Calculated properties

Y3In2N5 in R-3m | DFT (PBE) | bulk modulus 157 GPa
Zr2CAl MAX phase in P63/mmc | revPBE | calculated band gap 0.0 eV
Cd2Zn2S3Se in P3m1, +3% biaxial strain in the (0001) plane | PET-OMAD-S (machine-learned potential) (remark: without LO-TO splitting) | highest zone-center phonon frequency 320 cm-1
PtNiGeSi in Pmn21 | DFT (PBE) | density of states within about 0.2 eV of the Fermi level 0.316 states/eV per atom
GeNi2Pt2Si3 in Pm, biaxially strained by -1.6% in the (001) plane | DFT (PBEsol) | longest distance from Ge to its first shell of neighbours 2.780 Å | strain normal to the (001) plane 1.737 %
CrPS4 (chromium phosphorus tetrasulfide) in C2/m, biaxially strained by -2.25% in the (001) plane | rev-vdW-DF2 | hole mass (harmonic mean over directions) 1.078 m_e | largest spin moment on one atom 2.744 μB | energy relative to the unstrained cell 8.295 meV/atom | mean in-plane stress, positive in tension -2.929 GPa; vs measured: CrPS4 (C2/m): ordered moment 2.8 μB (for Cr, give or take 0.1, at 3 K, by neutron diffraction, on a powder)
KLi2AuO2 in I4mm | DFT (PBE) | formation energy -1.2 eV/atom
Ag3AuGaIn3 in Amm2, biaxially strained by -1% in the (010) plane | DFT (PBE) | lattice constant a 5.174 Å | lattice constant b 6.356 Å | lattice constant c 9.923 Å | density 9.512 g/cm³ | mean distance to the nearest neighbour 2.914 Å | shortest distance from Au to its first shell of neighbours 2.929 Å
CsPbCl3 (caesium lead chloride) in Pnma, cell parameters taken from CsPbBr3 | PBE0@PBE | calculated band gap 5.0 eV
Cd6S3Se2Te in Cm, [010] axis strained uniaxially by +0.8% | DFT (PBEsol) | calculated band gap 0.4 eV
K4CuCrS4 in I222, +2% biaxial strain in the (001) plane, other dimensions held | DFT (PBEsol) | net magnetic moment 0.3 μB/atom
CdCN2 (cadmium carbodiimide) in R-3m | optB88-vdW | lowest optical phonon at the zone centre (negative if imaginary) 203.2 cm⁻¹
WS2 (tungsten(IV) sulfide), 2D form | DFT (PBEsol) | work function 5.6 eV
HfO5W in Pmm2, biaxially strained by +1% in the (001) plane | MACE-MPA-0 (machine-learned potential) | volume 15 Å³/atom
Ru2TaTi in P4/mmm, [001] axis strained uniaxially by -1% | DFT (PBEsol) | lattice constant a 3.087 Å | lattice constant c 6.192 Å | density 12.12 g/cm³ | mean distance to the nearest neighbour 2.662 Å | shortest distance from Ti to its first shell of neighbours 2.647 Å | longest distance from Ti to its first shell of neighbours 2.647 Å
CuH2NaS2 in Pccm, biaxially strained by +0.5% in the (010) plane | HSE03 | calculated band gap 2.8 eV
HfZr in R-3m | PET-OMat-S (machine-learned potential) | bulk modulus 87 GPa
GePd4Si3 in Pm, [100] axis strained uniaxially by +1% | DFT (PBE) | longest distance from Ge to its first shell of neighbours 2.853 Å | mean transverse strain -0.416 %
GaIn3N4 in Cm, biaxially strained by -1.2% in the (001) plane | DFT (PBE) | longest distance from In to its first shell of neighbours 2.218 Å | strain normal to the (001) plane 1.047 %
IrScSi3 in I4mm | SevenNet-0 (machine-learned potential) | shear modulus (Hill average) 22.36 GPa | Young's modulus (Hill average) 63.43 GPa | elastic constant C11 136.5 GPa | elastic constant C12 104.9 GPa | elastic constant C13 138.9 GPa | elastic constant C33 242.2 GPa
Ge in P63/mmc | DFT (LDA) | density of states within about 0.2 eV of the Fermi level 0.442 states/eV per atom
KLaHf2O6 in Pmm2 | MACE-MPA-0 (machine-learned potential) | lowest optical phonon at the zone centre (negative if imaginary) 42.72 cm⁻¹
TiC in P3m1 | GW (G0W0 from PBE) | calculated band gap 0.2 eV
O4SiSn in F-43m | PET-MAD-S 1.6 (machine-learned potential) | volume 22 Å³/atom